Task: estimate the MS2 result for MgNaSb in P4/nmm, tetragonal ((001) in-plane biaxial strain of -3.6%).
Answer: volume 25.5 Å³ per atom
In the lab, unstrained MgNaSb (P4/nmm) shows a volume of 27.57 Å³/atom (diffraction).

Task: estimate the GGA-PBE result for In6SbBi in P-6m2, hexagonal.
Answer: volume 31.6 Å³ per atom

Q: What does SevenNet-0 (machine-learned potential) give for AuAlO2 in R-3m?
A: The volume is 11.5 Å³ per atom.

Task: estimate the GGA-PBE result for Sn2ZnGeO4 in Cm, monoclinic ((100) in-plane biaxial strain of +1.2%).
Answer: volume 17.5 Å³ per atom

Q: What does PET-OMat-S (machine-learned potential) give for Ni3Co2Si10 in Immm, orthorhombic ((001) in-plane biaxial strain of -2%)?
A: The volume is 12.7 Å³ per atom.

Q: What does GGA-PBEsol give for Sn (tin) in Pm-3m, cubic?
A: The volume is 27.7 Å³ per atom.
In experiments on Sn (I41/amd), the volume is 27.06 Å³/atom (298 K, diffraction).

Q: What does PET-OMat-S (machine-learned potential) give for EuAl2Si2 in P-3m1 (+0.5% uniaxial strain along [0001])?
A: The volume is 21.5 Å³ per atom.
Experiment gives unstrained EuAl2Si2 (P-3m1) a volume of 21.98 Å³/atom (293 K, diffraction).

Q: What does GGA-PBEsol give for TiRuIrAl in P4mm (+3% uniaxial strain along [001])?
A: The volume is 14.0 Å³ per atom.

Q: What does PET-MAD-S 1.6 (machine-learned potential) give for GaAl3N4 in P3m1, trigonal?
A: The volume is 10.7 Å³ per atom.

Task: estimate the PET-MAD-S 1.6 (machine-learned potential) result for Ti2PbBaO6 in Imm2, orthorhombic ((001) in-plane biaxial strain of -0.5%).
Answer: volume 12.7 Å³ per atom

Q: What does PET-OMat-S (machine-learned potential) give for AlMgZr4C2 in P-6m2, hexagonal?
A: The volume is 18.2 Å³ per atom.

Task: estimate the PET-OMat-S+D3(BJ) (machine-learned potential) result for GeO2 (germania) in I41/amd, tetragonal.
Answer: volume 10.7 Å³ per atom
Experimentally, GeO2 (P42/mnm) has a volume of 9.23 Å³/atom (diffraction).

Q: What does GGA-PBE give for CoMn in R-3m, rhombohedral ([11-20] axis strained uniaxially by +2%)?
A: The volume is 10.6 Å³ per atom.

Task: estimate the GGA-PBEsol result for Al2PSb in R3m.
Answer: volume 24.6 Å³ per atom

Q: What does MACE-MPA-0 (machine-learned potential) give for NbMo2N3 in P-6, hexagonal ([0001] axis strained uniaxially by +0.75%)?
A: The volume is 11.1 Å³ per atom.

Q: What does r²SCAN give for InAlP2 in P3m1?
A: The volume is 23.0 Å³ per atom.

Task: estimate the GGA-PBE result for GeSe2 (germanium diselenide) in Fdd2, orthorhombic ((001) in-plane biaxial strain of +0.75%).
Answer: volume 33.9 Å³ per atom

Q: What does PET-MAD-S 1.6 (machine-learned potential) give for LiCs2AsBr6 in P4/mmm, tetragonal?
A: The volume is 32.4 Å³ per atom.

Q: What does GGA-PBE give for ScGa2AlSe6 in R3?
A: The volume is 22.7 Å³ per atom.

Task: estimate the r²SCAN result for CaCo2S4 in Fd-3m.
Answer: volume 18.4 Å³ per atom

Q: What does PET-MAD-S 1.6 (machine-learned potential) give for ZrSiC2 in Cm, monoclinic ([001] axis strained uniaxially by -1%)?
A: The volume is 12.1 Å³ per atom.

Q: What does LDA give for ScBN2 in P-6m2, hexagonal?
A: The volume is 10.3 Å³ per atom.

Q: What does GGA-PBEsol give for Al2WTi in Pmmm, orthorhombic?
A: The volume is 15.3 Å³ per atom.

Q: What does PET-MAD-S 1.6 (machine-learned potential) give for NiIr2HfSi4 in Pm, monoclinic ((010) in-plane biaxial strain of +0.8%)?
A: The volume is 14.6 Å³ per atom.